DFT results

crystal & symmetry & case & theory & remark & theoretical band-gap energy [eV] & experimental value \\
\hline
In2GaAlO6 & P-6m2 & +2.25% uniaxial strain along [0001] & rSCAN & - & 2.4 & - \\
CdI2-type rhodium ditelluride & - & - & revPBE & - & 0.0 & RhTe2 (pyrite type, Pa-3): band gap = 0 eV (a metal, no gap) \\
beta-Ge3N4 & P63/m & +0.75% uniaxial strain along [1-100] & PBE & - & 1.5 & - \\
tetragonal Cu2ZnO4 & #88 & (110) plane strained biaxially by +1%, remaining dimensions unchanged & r2SCAN & - & 0.2 & - \\
BaSrHf2O6 & Fm-3m & - & LDA & - & 3.6 & - \\
trigonal Ge9Si7 & #156 & under biaxial strain of +0.5% in the (10-10) plane & GFN1-xTB (tight binding) & - & 0.2 & - \\
cubic hafnium(IV) silicate & #216 & - & PBE0 & - & 7.0 & HfSiO4 (amorphous): band gap = 6.0 eV \\
cubic aluminium arsenide & #216 & using the AlP cell parameters & GW (G₀W₀@PBE) & - & 2.0 & unstrained AlAs (F-43m): band gap = 2.17 eV (298 K) \\
NaCl-type thallous bromide & - & - & MS2 & - & 2.1 & TlBr (cubic, Pm-3m): band gap = 2.68 eV (298 K) \\
CuPt-ordered GaAlAs2 & R3m & +1.2% biaxial strain in the (0001) plane & revPBE & - & 0.5 & - \\
tetragonal SnCdSe2 & #123 & -2.4% strain applied along the [001] axis & PBE & - & 0.0 & - \\
tetragonal Sr2TiRuO6 & #123 & - & PBEsol & - & 0.0 & - \\
Ga2SSeTe & - & sheet & HSE06 & - & 0.0 & - \\
tetragonal calcium metastannate & #99 & - & PBE0@PBE & - & 4.3 & CaSnO3 (orthorhombic perovskite): band gap = 4.4 eV \\
cubic BAs & F-43m & - & AM05 & - & 1.2 & band gap = 1.81 eV (cubic) \\
stannite copper cadmium tin sulphide & - & - & LDA+U & - & 0.5 & band gap = 1.39 eV (tetragonal) \\
tetragonal GaInN2 & #115 & pressurized to 1.5 GPa & r²SCAN+rVV10 & - & 0.7 & In0.5Ga0.5N (alloy, wurtzite, P63mc): band gap = 1.75 eV (film, 295 K, optical absorption) \\
hexagonal cadmium(II) sulfide & #186 & using the CdSe cell parameters & HSE06 & - & 1.5 & unstrained CdS (P63mc): band gap = 2.42 eV (bulk) \\
NaBr & Pm-3m & - & GW (G₀W₀@PBEsol) & - & 5.2 & NaBr (rock-salt, Fm-3m): band gap = 7.5 eV (approximate) \\
monoclinic V2W3C2N3 & #6 & - & LDA & - & 0.0 & - \\
alpha-lanthanum(III) sulfide & - & - & PBE+D4 & - & 0.9 & La2S3 (phase not stated): band gap = 2.8 eV \\
orthorhombic CaGa2Al2 & #44 & - & PBE & - & 0.0 & - \\
wurtzite aluminium nitride & #186 & - & GW (G₀W₀@LDA) & - & 5.7 & band gap = 6.23 eV (wurtzite, direct) \\
trigonal Y2PTe2O & #164 & - & r2SCAN & - & 0.0 & - \\
zinc-blende gallium monophosphide & #216 & - & HSEsol & - & 2.2 & band gap = 2.24 eV (300 K) \\
rhombohedral GaAlO3 & #160 & under biaxial strain of +2% in the (0001) plane & PBE+D4 & - & 2.3 & GaAlO3 (alloy, R-3c): band gap = 6.45 eV (film, XPS energy-loss onset) \\
chalcopyrite silver aluminum ditelluride & - & - & r²SCAN+rVV10 & - & 1.5 & band gap = 2.27 eV (chalcopyrite, 300 K) \\
trigonal TiZrS4 & #164 & - & PBE & doubtful: the gap is so narrow that the bands may be crossed or inverted & 0.1 & - \\
YGaN2 & R-3m & - & PBE & - & 1.6 & - \\
orthorhombic HfTi3O8 & #65 & - & PBEsol & - & 1.9 & - \\
MgZn3O4 & P3m1 & -2.4% biaxial strain in the (0001) plane & HSE06@PBE & - & 3.0 & Mg0.25Zn0.75O (alloy, wurtzite, P63mc): band gap = 3.8 eV (film, 300 K, optical absorption) \\
rock-salt molybdenum monocarbide & - & pressurized to 3 GPa & LDA (VWN) & - & 0.0 & MoC (NaCl type, Fm-3m) at ambient pressure: band gap = 0 eV (a metal, no gap) \\